| Formula | Space group | Method | Volume [Å³/atom] | experiment |
|---|---|---|---|---|
| Mo2CoNi3Si6 | Pm, No. 6 | MACE-MPA-0 (machine-learned potential) | 13.6 | - |
| Ru2ZnO6 | P42/mnm | PBEsol | 10.4 | - |
| VCu3O6 | Cmc21, No. 36 | PBEsol | 12.5 | - |
| tetragonal BiOCl | P4/nmm, No. 129 | r2SCAN+D3(BJ) | 18.6 | volume 18.59 Å³/atom (diffraction) |